Simulation summary

According to DFT-PBEsol, a neutral Ru vacancy in LaRu2Si2 [I4/mmm] (25-atom cell) has a density of states within about 0.4 eV of the Fermi level of 0.557 states/eV per atom.

According to r2SCAN+D3(BJ), a 2D form of ReMoS3Se [Pm] (3-layer stack) has a density of states within about 0.2 eV of the Fermi level of 0.504 states/eV per atom.

At the DFT-PBE level, a 2D form of NbTaIn2P4Br4 shows a mean distance to the nearest neighbour of 2.545 Å, a height between the outermost atoms of 3.175 Å, a lattice constant a of 7.466 Å, a lattice constant b of 13.78 Å, a mean distance from Nb to its 3 nearest neighbours of 2.398 Å and a mean distance from Ta to its 3 nearest neighbours of 2.411 Å.

At the DFT-PBE level, V4ScN5 [P4/mmm] shows a density of states within about 0.4 eV of the Fermi level of 0.593 states/eV per atom.

According to DFT-PBEsol, a neutral In vacancy defect (VIn) in Ga2InN3 [P6_3mc] (36 atoms/cell) has a net spin moment of the cell of 3 μB and a largest spin moment on one atom of 0.489 μB.

At the MACE-MPA-0 (machine-learned potential) level, the (110) surface of ThCoGa4 [Cmcm] (8.0 Å film) shows a surface energy of 1.22 J/m².

At the DFT (r2SCAN) level, a thin (110)-oriented layer of CsCl (thickness ≈ 8 Å, Rb substituted for the outermost Cs) shows an ionization potential of 5.90 eV.

According to r2SCAN+D3(BJ), a neutral native S interstitial (S_i) in Hf2S3Se [P3m1] (24 atoms/cell) has a calculated widest gap near the Fermi level of 1.024 eV and a calculated gap between filled and empty levels of 1.024 eV.

At the PET-OMAD-S (machine-learned potential) level, ScZr3B2C4 [Amm2] shows a bulk modulus of 175 GPa.

At the DFT (r2SCAN) level, Hg3Cd3S2Se4 [P3m1] shows a formation energy of -0.49 eV per atom.

At the DFT (r2SCAN) level, W3Zr2HfN6 [P3] shows a density of states within about 0.4 eV of the Fermi level of 0.150 states/eV per atom and an energy of mixing from HfWN2 and ZrWN2 in the P-6 structure of -0.341 meV/atom.

At the DFT (r2SCAN) level, CrNbC2 [P-6m2] shows a density of states within about 0.2 eV of the Fermi level of 0.551 states/eV per atom and a mean Fermi velocity of 3.176 10⁵ m/s.

According to DFT-PBEsol, a neutral C vacancy defect (VC) (site 3 of 4) in Ta5Zr2C7 [P-1] (relative to the pure elements, supercell of 28 atoms) has a formation energy of 0.55 eV.

According to SevenNet-l3i5 (machine-learned potential), an In-on-Al substitution (InAl) in AlTaHfC [P-3m1] (1 out of 8) has a substitution energy of 0.24 eV.

At the DFT-PBE level, W substituting for Mo (site 2 of 2) in MoAs [P63/mmc] (1 in 16) shows a density of states within about 0.4 eV of the Fermi level of 0.490 states/eV per atom.

According to PBE+U, a 2D form of Zn2MnMgCl8 (remark: doubtful: it includes the strain energy of another functional's geometry) has an energy of mixing from MnZnCl4 and MgZnCl4 as such sheets of 0.277 meV/atom.

At the DFT (LDA) level, a 2D form of SnGeSe4 [P2/m] (1L) (remark: doubtful: it includes the strain energy of another functional's geometry) shows a formation energy of -0.17 eV per atom.

According to PET-OMat-S (machine-learned potential), the AlInP2 (11-20) surface [P3m1] (d_slab = 14.0 Å) has a surface energy of 0.59 J/m².

Experiment gives Cu3LaBa2O7 (Pmmm) a = 3.897, b = 3.934, c = 11.791 Å (X-ray powder diffraction, on the paper's own axes). According to DFT-PBE, La-123 (Cu3LaBa2O7) has a lattice constant a of 3.912 Å, a lattice constant b of 3.985 Å and a lattice constant c of 11.92 Å.

At the PBEsol+D3(BJ)-ATM level, GaAl3N4 [P-43m] shows a static dielectric constant of 8.8.

According to MEAM (force field), Ni2Co [C2/m] has a volume of 11.0 Å³ per atom.

According to DFT (LDA), a 2D form of BAs [P6_3/mmc] (1L) has a cleavage energy of 0.17 J/m².

When PdTa2S6 (C2/m) is measured, the volume is 19.25 Å³/atom (diffraction). According to rev-vdW-DF2, PdTa2S6 [C2/m] has a volume of 19.3 Å³ per atom.

At the RPBE+D3 level, the β-BeO (001) surface (d_slab = 12.1 Å) shows an ionization potential of 6.56 eV.